Calculated properties

According to r2SCAN, tetragonal Hf3Ni (space group P4/mmm) has a resistivity times mean free path, ρλ (in the basal plane) of 11.45 10⁻¹⁶ Ω m² and a resistivity times mean free path, ρλ (along c) of 11.16 10⁻¹⁶ Ω m².
According to r2SCAN0, rhombohedral ordered Sn0.5Ge0.5S0.5Se0.5 (space group R3m) (ε_biax = +4.5% in the (0001) plane, all other strains zero) has a calculated smallest direct gap of 1.610 eV.
At the HSE06 level, monoclinic Ca4PtPd (space group C2/m) shows a volume of 33.2 Å³/atom.
At the MACE-MPA-0 (machine-learned potential) level, L10 PtPd (space group P4/mmm) shows a highest zone-centre vibration of the computed cell of 178.8 cm⁻¹.
At the HSE06 level, orthorhombic AgCNS (space group Pnnm) shows a calculated band gap of 3.42 eV. Experimentally, AgCNS (C2/c) has a band gap of 3.4 eV (powder, nanostructure, diffuse reflectance).
At the r2SCAN level, Ta2NiAl3 (space group P63/mmc) shows a density of states within about 0.4 eV of the Fermi level of 0.414 states/eV per atom.
According to PBEsol, tetragonal ordered GaP0.8As0.2 (space group I-4) has a volume of 20.6 Å³/atom.
At the vdW-DF3-opt1 level, cubic NaAg3HfS4 (space group P-43m) shows a formation energy of -0.83 eV/atom.
At the GFN1-xTB (tight binding) level, rhombohedral ordered Zr0.25Ti0.75S2 (space group R-3m) (remark: doubtful: the gap is so narrow that the bands may be inverted) shows a hole mass (harmonic mean over directions) of 0.496 m_e.
According to r2SCAN, trigonal SrLaAg2Sb2 (space group P-3m1) (remark: without LO-TO splitting) has a highest zone-center phonon of 165 cm-1.
According to vdW-DF2, tetragonal RbCsMgCl4 (space group I4mm) has a formation energy of -2.40 eV/atom.
According to LDA, tetragonal Pt3Ni2Au (space group P4/mmm) (under 10 GPa) has a density of states within about 0.2 eV of the Fermi level of 1.504 states/eV per atom, a spin polarisation near the Fermi level of -10.67 % and a largest spin moment on one atom of 0.335 μB.
According to HSE06, tetragonal MgCu2GeTe4 (space group I-42m) (under 2 GPa) has a volume of 27.6 Å³/atom.
At the r2SCAN level, tetragonal Ba2CoZnN (space group P4/mmm) shows a bulk modulus of 58 GPa.
According to PBEsol, rhombohedral Mg3Sb2O8 (space group R-3m) has a mean electronic relative permittivity of 3.865 and a long-wavelength refractive index (mean over directions) of 1.966.
According to Stillinger-Weber (force field), rhombohedral ordered Cd0.2Zn0.8Se0.8Te0.2 (space group R3m) (under 0.5 GPa) has a volume of 24.6 Å³/atom.
At the r2SCAN level, monoclinic ordered Mg0.25Zn0.5Cd0.25Te0.25S0.25Se0.5 (space group Pm) shows a volume of 25.7 Å³/atom.
According to HSE06, NbW2Pd3 (space group P4/mmm) has a density of states within about 0.2 eV of the Fermi level of 0.519 states/eV per atom.
At the PBEsol level, hexagonal PtAg5 (space group P-6m2) shows a bulk modulus of 142 GPa.
At the r2SCAN level, trigonal CsK2ScP2O8 (space group P-3m1) shows a static dielectric constant of 9.3.
At the PBEsol level, monoclinic Ca4CdCuO6 (space group C2/m) shows a volume of 13.1 Å³/atom.
According to PET-MAD-S 1.6 (machine-learned potential), cubic ordered Sr0.5Ca0.5Cd (space group Fm-3m) has a volume of 30.3 Å³/atom.
According to TPSS, trigonal BaLaNi2P2 (space group P-3m1) (remark: doubtful: it includes the strain energy of another functional's geometry) has a formation energy of -0.98 eV/atom.
According to r2SCAN, orthorhombic Sc3Ru2Pt (space group Cmmm) (at the lattice parameters of Sc3Ru2Ni) has a density of states within about 0.2 eV of the Fermi level of 0.398 states/eV per atom, a Drude plasma energy (mean over directions) of 5.663 eV and a resistivity times mean free path, ρλ (mean over directions) of 11.41 10⁻¹⁶ Ω m².